Formula; Symmetry; Case; Method; Remark; Result; measured
tetragonal BaTiO3; P4mm; -; LDA; -; "one-third of the trace of the high-frequency dielectric tensor 5.895; mean long-wavelength refractive index 2.428; refractive index difference ne − no -0.222"; electronic permittivity = 5.8 (from n squared), refractive index = 2.365 (at 546 nm), size of the birefringence = 0.064 (single crystal, at 600 nm)
HfZrS4; P4/nbm; -; PBEsol; doubtful; "one-third of the trace of the high-frequency dielectric tensor 13.63; mean long-wavelength refractive index 3.692"; -
tetragonal GeO2; -; (001) plane strained biaxially by -3%; PBEsol; -; "one-third of the trace of the high-frequency dielectric tensor 4.587; mean long-wavelength refractive index 2.142"; "unstrained GeO2 (P42/mnm): electronic permittivity = 4.4 (along c); unstrained GeO2 (crystalline, 6-coordinated Ge, P42/mnm): refractive index = 2.016 (at 589 nm, mean over crystal directions if anisotropic)"
wurtzite CdS; P63mc; -1.2% biaxial strain in the (0001) plane; PBEsol; doubtful; "one-third of the trace of the high-frequency dielectric tensor 6.289; mean long-wavelength refractive index 2.508"; unstrained CdS (P63mc): electronic permittivity = 5.23, refractive index = 2.5 (visible spectrum)
RbF; Fm-3m; +2% uniaxial strain parallel to [110]; PBE; -; "one-third of the trace of the high-frequency dielectric tensor 2.181; mean long-wavelength refractive index 1.477"; unstrained RbF (Fm-3m): electronic permittivity = 1.9 (table mostly at 300 K), refractive index = 1.396 (at 589 nm, 298 K)
AsCl5; P21/c; -; r2SCAN+D3(BJ); -; "one-third of the trace of the high-frequency dielectric tensor 2.940; mean long-wavelength refractive index 1.715"; -
zinc-blende GaN; F-43m; +1.2% biaxial strain in the (001) plane; r²SCAN; -; one-third of the trace of the high-frequency dielectric tensor 5.556; unstrained GaN (zinc blende, F-43m): electronic permittivity = 5.35 (single crystal, 300 K)
wurtzite ZnSe; -; +1% uniaxial strain parallel to [0001]; PBEsol; doubtful; "one-third of the trace of the high-frequency dielectric tensor 7.347; mean long-wavelength refractive index 2.711"; "unstrained ZnSe (F-43m): refractive index = 2.62 (average index); unstrained ZnSe (cubic, F-43m): electronic permittivity = 5.9"